DFT results

cubic In5LiS4 (F-43m, cubic) by DFT-PBE -> ρ_calc 3.11 g/cm^3, decomposition energy (negative if stable) 30 meV per atom, cohesive energy per atom 3.11 eV/atom
K2HgTe2 (Pbam) by r²SCAN+rVV10 -> net magnetic moment μ 0.0 μB per atom
rhombohedral B3C3Lu (R-3c, rhombohedral) by DFT (r2SCAN) -> cell volume per atom 11 Å3/atom
rhombohedral GdPd3Te6 (R-3, rhombohedral) by r²SCAN+rVV10 -> cell volume per atom 28 Å3/atom
rhombohedral Cs2NaPd3Tl4 (R3m, rhombohedral) by DFT (r2SCAN) -> net magnetic moment μ 0.1 μB per atom
cubic ordered Cs0.5Rb0.5GeBr3 (Fm-3m, cubic) by HSEsol -> calculated band gap E_g 0.8 eV
trigonal FeSe2Tl (P3m1, trigonal) by DFT (r2SCAN) -> magnetization allowing for noncollinear spins 0.00 T, resultant moment per magnetic site with spin orientations relaxed 0.00 μ_B
Al3Fe2O12Y3 garnet by r²SCAN+U -> modulus of elasticity in shear 95 GPa, Young's modulus (Y) 243 GPa
trigonal F6LaLiSr (P3, trigonal) by r²SCAN+rVV10 -> bulk modulus 65 GPa
orthorhombic F4FeV (Cmmm, orthorhombic) by r²SCAN+U -> cell volume per atom 12 Å3/atom
BaIn2O2S2 (P-6m2) by hybrid DFT (HSE06) -> calculated band gap E_g 3.1 eV
hexagonal CaLiP (P6_3/mmc, hexagonal) by LAK -> decomposition energy (negative if stable) 21 meV per atom
RbCuMn3S4 (Cmme) by DFT (r2SCAN) -> site magnetic moment (max.) 3.93 μ_B, J_s 0.00 T, E(lowest non-FM order) − E(FM) -414 meV per magnetic atom
Tl2LaF5 (P63/mmc) by DFT-PBE -> enthalpy of formation -2.9 eV/atom
tetragonal Ca2H7Rb3 (I4/mmm, tetragonal) by DFT-PBE -> ρ_calc 2.33 g/cm^3, decomposition energy (negative if stable) 12 meV per atom, cohesive energy per atom 2.18 eV/atom
olivine-type Mg2Se4Si by r²SCANh -> cell volume per atom 23 Å3/atom
cubic SiU3 (Fm-3m, cubic) by DFT-PBE -> cell volume per atom 19 Å3/atom [experiment: SiU3 (Pm-3m): volume = 20.52 Å³/atom (diffraction)]
alpha-quartz O2Si (P3_221, trigonal) by DFT (r2SCAN) -> cell volume per atom 13 Å3/atom [experiment: volume = 12.57 Å³/atom (diffraction)]
orthorhombic CaN6 (Fddd, orthorhombic) by DFT (r2SCAN) -> cell volume per atom 13 Å3/atom
monoclinic Hf2NiP (P2_1/m, monoclinic) by DFT (r2SCAN) -> bulk modulus 176 GPa
hexagonal CuNaO (P6_3/mmc, hexagonal) by DFT (r2SCAN) -> cell volume per atom 14 Å3/atom [experiment: CuNaO (I4/m): volume = 15.31 Å³/atom (diffraction)]
B20 MnSi (P213) by DFT (r2SCAN) -> site magnetic moment (max.) 2.19 μ_B, J_s 1.00 T, modulus of the electron spin polarization P(E_F) 67 %, E(lowest non-FM order) − E(FM) 59 meV per magnetic atom [experiment: ordered moment = 0.4 μB (B20, for Mn, approximate, low-temperature helical phase), saturation magnetisation = 0.205 T (B20, bulk)]
tetragonal Ba2FeNa2O2S2 (I4/mmm, tetragonal) by the learned potential PET-OMATPES, at its own relaxed structure and not DFT's -> V_0 (MLIP-relaxed structure) 20.08 Å3/atom, MLIP formation energy (MLIP-relaxed structures) -1.882 eV/atom, formation energy with respect to competing phases, with relaxations and energies from the same ML interatomic potential 82 meV per atom
orthorhombic O11Sr3Tc2Ti2 (Cmm2, orthorhombic) by r²SCAN+U -> cell volume per atom 12 Å3/atom